Computed values

formula	symmetry	case	theory	remark	result	measured
In₂BP₂As	I-4m2	-	PBEsol	doubtful	electronic DOS in a window of about ±0.2 eV centered on the Fermi energy 0.075 states/eV per atom	-
rock-salt CaTe	Fm-3m	-	r2SCAN	-	formation energy -1.91 eV/atom	formation enthalpy -263.6 kJ/mol (B1, 298.15 K)
InPd₂Au	P-3m1	in the unit cell of AuAg₂In	PET-MAD-S 1.6 (machine-learned potential)	-	C44 22.54 GPa; Poisson's ratio (Voigt–Reuss–Hill average) 0.376; polycrystalline longitudinal elastic wave velocity vl 3.237 km/s; speed of sound (shear waves, polycrystal) 1.444 km/s; elastic-constant Debye temperature TD 182.4 K	-
ordered Al₀.₂₅Ga₀.₇₅Sb	P-43m	-	PET-OMAD-S (machine-learned potential)	-	volume 28.7 Å3/atom	-
WNbC	P4/nmm	-	r2SCAN	-	formation energy -0.43 eV/atom	-
LaGeSi	P6₃/mmc	in the unit cell of LaCuSi	PBEsol	-	c-axis resistivity scaling figure of merit (ρ0λ) 10.53 10⁻¹⁶ Ω m²	-
alpha-Ti	-	ε_biax = +1.6% in the (0001) plane, all other strains zero	PBEsol	-	avg. NN distance rNN 2.856 angstrom; smallest first-neighbour distance of titanium 2.856 angstrom; maximum distance from Ti to its first-shell neighbors 2.949 angstrom	-
CuPtWTi	P4mm	-	PBEsol	-	electronic DOS in a window of about ±0.2 eV centered on the Fermi energy 1.007 states/eV per atom; mean Fermi velocity ⟨vF⟩ 2.171 10⁵ m/s; isotropically averaged Drude plasma energy 3.479 eV; basal-plane Drude plasma energy ħω_p 3.768 eV; bare c-axis plasma frequency ωp,c 2.814 eV; directionally averaged resistivity–mean free path product 10.29 10⁻¹⁶ Ω m²	-
ZrAl3	Pm-3m	on the lattice of ZrIr3	r2SCAN	-	electron mean free path (EMFP) at 300 K 14.39 nm	-
ordered Cd₀.₅Hg₀.₅S	P3m1	-	PET-OMAD-S (machine-learned potential)	-	volume 25.0 Å3/atom	-
NaCl-type BaSe	-	-	PBE	-	volume 37.2 Å3/atom	volume 35.94 Å³/atom (diffraction)
Mo₂Ti₂CN	I-4m2	-	MACE-MPA-0 (machine-learned potential)	-	C44 88.29 GPa; Poisson's ratio (Voigt–Reuss–Hill average) 0.278; polycrystalline longitudinal elastic wave velocity vl 6.430 km/s; speed of sound (shear waves, polycrystal) 3.564 km/s; elastic-constant Debye temperature TD 501.9 K	-
Mg₂CaC₃N₆	C2/m	-	LDA	-	formation energy -0.89 eV/atom	-
Ta₂TiC₃	P-3m1	-	PBE	doubtful: it includes the strain energy of another functional's geometry	formation energy -0.76 eV/atom	-
GaYN₂	P3m1	-	PET-OMat-S (machine-learned potential)	-	minimum optical phonon frequency ω_min at the Γ point (imaginary modes negative) 114.9 1/cm	-
PbSn₂La	P4/mmm	-	PET-OMAD-S (machine-learned potential)	-	speed of sound (shear waves, polycrystal) 1.309 km/s; elastic-constant Debye temperature TD 145.4 K	-